[revTPSS] PdFeSi4 [R-3m], Ag(Pd), 1 of 4 replaced: average DOS within approximately ±0.4 eV of the Fermi level = 0.334 states/eV per atom
[PET-OMAD-S (machine-learned potential)] Ge3As4 [P-43m]: bulk modulus = 48 GPa
[LDA] SnTiHf2S8 [Pm], two-dimensional (2D) nanosheet, 1 layer thick (remark: doubtful: it includes the strain energy of another functional's geometry): ΔH_f = -1.25 eV per atom
[HSE06] SnWS3Se, two-dimensional (2D) nanosheet: calculated E_g = 0.00 eV
[PBE] Ga3P2As [Cmc21]: ΔH_f = -0.38 eV per atom
[SCAN] (110)-oriented NaCl-type SrS surface, 4.2 Å slab: conduction band minimum below the vacuum level = 1.64 eV
[PBEsol] C15 Fe2Zr: average DOS within approximately ±0.4 eV of the Fermi level = 0.955 states/eV per atom, spin polarisation in the vicinity of the Fermi level = -15.22 %, highest spin magnetic moment among all atomic sites = 1.730 μB [observed: ordered moment 2.11 μB (for Fe, leaving out a diffuse negative magnetisation, at 4.2 K, by polarised neutron diffraction, on a single crystal)]
[PBE] Al5CuMoW [P4/mmm], Pd(Cu), 1 of 4 replaced: substitution energy E_sub = 0.12 eV
[PBEsol] ZnMg2O3 [Immm] (remark: doubtful: it includes the strain energy of another functional's geometry): ΔH_f = -2.34 eV per atom
[SevenNet-0 (machine-learned potential)] ZnCo3F8 [P2/m]: V/N = 12.2 Å3/atom
[r2SCAN] HfO2 [P42/nmc], (100) surface, 7.2 Å film: valence band maximum below the vacuum level = 6.13 eV
[PBEsol] PbSiGe6 [Amm2]: calculated E_g = 0.00 eV
[PBEsol+U] (11-20)-oriented ZnHgSSe surface [P3m1], 8.0 Å slab: conduction band minimum below the vacuum level = 4.38 eV
[HSEsol] wurtzite InN [P63mc], (11-20) surface, 5.4 Å film: conduction band minimum below the vacuum level = 4.77 eV [observed: InN (P63mc): electron affinity 5.8 eV (approximate)]
[PBE] AlIn2Ga2P5 [I-4m2], Ge substituting for P (next to 4 In), 1 in 25: substitution energy E_sub = 1.62 eV
[HSE06] GeHfO4 [P63mc]: calculated maximum gap around the Fermi energy = 6.210 eV, calculated ε(lowest unoccupied) − ε(highest occupied) = 6.210 eV
[PBEsol+D3(BJ)] K4ZnAs2 [R-3m] (remark: doubtful: it includes the strain energy of another functional's geometry): ΔH_f = -0.43 eV per atom
[PBE] CoScLiH5 [P4/nmm]: unit cell dimension a = 4.511 angstrom, lattice parameter c = 6.568 angstrom
[PBEsol] ordered Zr0.5Ti0.5H2 [C2/m], Bi(Zr), 1 of 4 replaced: unit cell dimension a = 5.536 angstrom, cell parameter along the b axis = 3.196 angstrom, lattice parameter c = 5.997 angstrom, average distance from the impurity site to the 8 nearest atoms = 2.580 angstrom, atomic volume change ΔΩ/Ω_0 = 5.178 %
[PBE] (11-20)-oriented GaCuAsBr surface [R3m], 8.1 Å slab: surface energy γ = 0.29 J/m2
[HSE06] TiO2, film, in (001) orientation,, around 14 angstroms thick, outermost oxygen swapped out for selenium: conduction band minimum below the vacuum level = 4.61 eV
[PBE] GaInBi2O6 [R3], Cd(Bi) (3-fold site), 1 of 6 replaced: substitution energy E_sub = 0.51 eV
[PBE+D3(BJ)] ordered W0.5Mo0.5Te2 [Cm]: softest optical mode frequency at q = 0 (negative if unstable) = 72.78 cm^-1
[rSCAN] (11-20)-oriented SnCdAs2 surface [R-3m], 8.0 Å slab: average DOS within approximately ±0.2 eV of the Fermi level = 0.437 states/eV per atom
[PET-OMAD-S (machine-learned potential)] ordered Ta0.75Nb0.25C [P4/mmm], V(Nb)^{0}, vs. pure elements, 32 atoms/cell: ΔE_f = 4.27 eV
[PBE] GaAlO3 [R-3], (11-20) surface, 4.9 Å film: valence band maximum below the vacuum level = 6.75 eV
[PBE] ZnAl2O4 spinel [Fd-3m]: calculated E_g = 3.81 eV
[PBEsol] TiSiO4 [F-43m], neutral Ti interstitial, 24-atom cell: maximum host-atom displacement = 0.745 angstrom
[PET-MAD-S 1.6+D3(BJ) (machine-learned potential)] AlIn2PAs2 [Cm]: bulk modulus = 65 GPa
[PBE] ReMoSbS2 [Pm]: V/N = 19.0 Å3/atom
[r2SCAN] (010)-oriented Mo3W2Nb surface [Cmm2], 6.8 Å slab: E_vac − E_F = 4.78 eV
[r2SCAN] NiPt2CoSi4 [Pm], Al(Ni), 1 of 4 replaced: substitution energy E_sub = 1.94 eV